First-principles data

Q: What does PBE+D3 give for fcc rhodium?
A: The G (polycrystalline average) is 169 GPa, the E (polycrystalline average) is 422 GPa, the Poisson's ratio of a randomly oriented polycrystal is 0.252, the elastic constant C11 is 450 GPa, the elastic constant C12 is 200 GPa and the elastic constant C13 is 200 GPa.
As measured, it has a shear modulus of 153 GPa, a Young's modulus of 373 GPa (mechanical resonance at room temperature), a Poisson's ratio of 0.26 (fcc, 298 K, annealed), a C11 of 413 GPa (fcc, 300 K) and a C12 of 194 GPa (single crystal).

Task: estimate the optB88-vdW result for Cs2ZnSn3Se8 (P212121).
Answer: volume 33.0 Å3/atom
In experiments on it, the volume is 32.44 Å³/atom (293 K, diffraction).

Q: What does revPBE+D3 give for calcite calcium carbonate (R-3c)?
A: The calculated bandgap is 5.19 eV.

Task: estimate the DD-RSH-CAM with spin-orbit coupling result for Cu2ZnSnS4 (I-4) (on the r2SCAN structure).
Answer: calculated bandgap 1.74 eV